First-principles data

| Compound | Space group | experiment | Theory | Theoretical band gap E_g [eV] |
|---|---|---|---|---|
| Y4BiO4Cl | C2/m | - | HSE | 0.28 |
| FrSrSb | Pnma | - | HSE | 1.88 |
| ordered Hf0.5Ti0.5O2 | C2/c | Hf0.5Ti0.5O2 (orthorhombic, Pbcn): optical gap 3.42 eV (nanostructure, nanocrystalline sputtered film, allowed indirect transition, optical transmission) | r2SCANh | 4.52 |
| CaMgSi | Pnma | band gap 0.26 eV (photoemission) | r2SCAN+rVV10 | 0.13 |
| Li5ZnSnSb | R3m | - | r2SCAN+rVV10 | 0.17 |
| open-framework Si (Si24) | Cmcm | band gap 1.29 eV (powder, optical absorption edge) | HSE | 1.03 |
| BaCl2·2H2O | P4/nmm | - | r²SCAN | 5.51 |
| LuZnScTe4 | C2/m | - | HSE | 1.00 |
| CeAuSn | F-43m | - | r²SCAN | 0.36 |
| sulvanite-type Cu3NbTe4 | - | - | HSE | 1.65 |
| (PH4)(HF2) | P-42_1m | - | r2SCAN+D4 | 6.82 |
| NaYb2F5 | Pbam | - | HSE | 2.65 |